Within HSE06, BeSiO$_{3}$ [No. 138] is found to have a formation energy of -2.72 eV per atom.
Ca$_{2}$AuBi [No. 11] was studied in PBE, where its formation energy equals -0.85 eV per atom.
GdScPt$_{2}$ [No. 62] was studied in r2SCAN, where its volume equals 20.7 Å³ per atom.
Measurements on Cs2ThCl6 (P-3m1) find a volume of 33.68 Å³/atom (diffraction). Within r2SCAN0, Cs$_{2}$ThCl$_{6}$ [No. 225] is found to have a volume of 35.3 Å³ per atom.
Zr$_{4}$RuB$_{2}$As [No. 140] was studied in r2SCAN, where its density equals 7.37 g/cm³, its cohesive energy equals 6.41 eV/atom and its states at Fermi level equals 0.681 per eV per atom.
Within HSE06, Na$_{5}$LiSi$_{2}$O$_{7}$ [No. 1] is found to have a theoretical band gap of 5.42 eV.
Y$_{3}$SbTe$_{2}$Cl$_{2}$ [No. 65] was studied in DD-r2SCANH with spin-orbit coupling, where its excess of the least direct gap over the band gap by DD-r2SCANH equals 0.51 eV.
Within r2SCAN, NH$_{4}$FeS$_{2}$ [No. 122] is found to have a net magnetic moment of 0.00 μB per atom.
CaIn$_{2}$Ge$_{2}$ [No. 139] was studied in r2SCAN, where its volume equals 24.6 Å³ per atom.
In experiments on CsMnCl3 (R-3m), the density is 3.48 g/cm³ (CsMnCl3 I (rhombohedral, 9-layer), immersion). CsMnCl3 [R-3m] was studied in r2SCAN+U, where its density equals 3.43 g/cm³ and its energy above competing phases equals -23 meV/atom.
Li$_{4}$CaEuPb$_{2}$ [No. 123] was studied in r2SCAN, where its volume equals 22.0 Å³ per atom.
FeV$_{2}$SbO$_{8}$ [No. 65] was studied in r2SCAN+U, where its density equals 5.41 g/cm³.
W$_{3}$Mo$_{2}$Se$_{6}$Cl$_{6}$ [No. 157] was studied in r2SCAN+rVV10, where its net magnetic moment equals 0.00 μB per atom.
Li$_{3}$SmTl$_{4}$ [No. 63] (compare: mixture) was studied in BEEF-vdW against the same mixture, where its energy in BEEF-vdW above the mixture of its competing phases equals 8 meV per atom.
Within r2SCAN, Ni$_{3}$SiAs$_{5}$ [No. 10] is found to have a net magnetic moment of 0.00 μB per atom.
In the lab, LaMnNi4 (alloy, P6/mmm) shows an ordered moment of 3.25 μB (for Mn, 30 K, neutron powder diffraction). Within r2SCAN, LaMnNi$_{4}$ [No. 216] is found to have a largest atomic moment of 4.24 μB, a magnetisation of 0.78 T, a size of the spin polarisation at Fermi level of 73 % and a lead of parallel spins over the best other order of 108 meV per magnetic atom.
Ca2TaMoO6 [P21/m] was studied in r2SCAN+U, where its formation energy equals -3.08 eV per atom.
LiBeSb [No. 186] was studied in r2SCAN, where its density equals 4.49 g/cm³ and its energy above competing phases equals 14 meV/atom.
Na$_{2}$SiAs$_{2}$ [No. 72] was studied in PBE, where its formation energy equals -0.37 eV per atom.
Within r2SCAN+U, FeTaV2O8 [P1] is found to have a volume of 10.5 Å³ per atom.
Within r2SCAN, Fe$_{4}$Co$_{3}$Ge [No. 229] is found to have a formation energy of -0.06 eV per atom.
Within r2SCAN, WMnCo$_{6}$ [No. 187] is found to have a density of 10.70 g/cm³, a cohesive energy of 4.81 eV/atom and a states at Fermi level of 0.72 per eV per atom.
Sr$_{3}$Pt$_{17}$Au$_{5}$ [No. 12] was studied in PBEsol, where its density equals 16.62 g/cm³ and its states at Fermi level equals 0.78 per eV per atom.
Within r2SCAN+U+rVV10, OsMoBr$_{6}$ [No. 25] is found to have a net magnetic moment of 0.00 μB per atom.